Simulation summary

Crystal & Symmetry & System & Method & Remark & Result & experiment \\
\hline
orthorhombic IrCoRhAl$_{4}$ & Amm2 & biaxial ε$_{∥}$ = -1%, (001) plane & HSE06 & - & V/N 13.8 Å3/atom & - \\
monoclinic Sr$_{2}$AuSbO$_{6}$ & C2/m & using the Sr$_{2}$AuBiO$_{6}$ cell parameters & SCAN & - & theoretical minimum direct band gap 2.225 eV & - \\
tetragonal Zr$_{2}$MnZn & P4/mmm & at 5 gigapascals & PBEsol & - & DOS within ~0.2 eV of E$_{F}$ 0.759 states/eV per atom; average electron speed at the Fermi level 3.507 10⁵ m/s & - \\
tetragonal Sc$_{4}$BiS$_{3}$ & I4/mmm & uniaxially strained by -2% along [110] & PBEsol & - & DOS within ~0.2 eV of E$_{F}$ 0.462 states/eV per atom; elastic strain energy 2.389 meV per atom; σ (uniaxial, tension positive) -1.927 GPa & - \\
trigonal Co$_{2}$Pt & P$\bar{3}$m1 & - & MACE-MPA-0 (machine-learned potential) & - & V/N 13.0 Å3/atom & - \\
cubic Sr$_{2}$NCl (strontium nitride chloride) & Fd$\bar{3}$m & - & vdW-DF-cx & doubtful: it includes the strain energy of another functional's geometry & ΔE$_{f}$ -1.84 eV per atom & - \\
trigonal NbMo$_{3}$Se$_{5}$Te$_{3}$ & P3m1 & - & PBEsol & - & magnetization M 0.00 μB/atom & - \\
rhombohedral CuSiPS & R3m & - & PBEsol & - & median energy of optical transitions 4.168 eV & - \\
CdHgSSe & P3m1 & -2.4% biaxial strain in the (0001) plane & MACE-MPA-0 (machine-learned potential) & - & lowest optical phonon frequency at Γ (imaginary shown as negative) 29.66 1/cm & - \\
tetragonal BaSnCl$_{4}$ & P4/mmm & - & LDA & - & C$_{13}$ 36.30 GPa; C$_{33}$ 79.34 GPa; C$_{44}$ 8.71 GPa; VRH Poisson's ratio 0.378; aggregate compressional wave velocity V$_{P}$ 4.109 km s⁻¹; transverse acoustic velocity v$_{T}$ in polycrystalline form 1.820 km s⁻¹ & - \\
monoclinic SnCdSeTe & P2$_{1}$/m & - & rev-vdW-DF2 & - & ΔE$_{f}$ -0.36 eV per atom & - \\
CrP2Se6 & R3 & +3% biaxial strain in the (0001) plane & rev-vdW-DF2 & - & theoretical bandgap 0.00 eV & - \\
Si3C4 & C2/m & - & HSE06 & - & V/N 9.9 Å3/atom & - \\
orthorhombic potassium niobate & - & at 10 gigapascals & HSE06 & - & a-axis lattice constant 3.910 angstrom; b lattice parameter 5.564 angstrom; unit cell dimension c 5.573 angstrom; theoretical density 4.931 g/cm^3; ⟨d$_{NN}$⟩ 2.064 angstrom; smallest first-neighbour distance of niobium 1.882 angstrom & KNbO3 (Amm2) at ambient pressure: density = 4.59 g/cm³ (298 K); KNbO3 (orthorhombic perovskite, Amm2): a = 3.971, b = 5.693, c = 5.713 Å (ceramic, 300 K, Amm2 setting, X-ray diffraction, on the paper's own axes) \\
Pd2NiSn & P4/mmm & - & HSEsol & - & C$_{33}$ 270.4 GPa; C$_{44}$ 82.34 GPa; VRH Poisson's ratio 0.326; aggregate compressional wave velocity V$_{P}$ 5.057 km s⁻¹; transverse acoustic velocity v$_{T}$ in polycrystalline form 2.568 km s⁻¹; Θ$_{D}$ (elastic) 351.8 K & - \\
tetragonal V$_{2}$Si & I4/mcm & - & rSCAN & - & DOS within ~0.2 eV of E$_{F}$ 1.033 states/eV per atom & - \\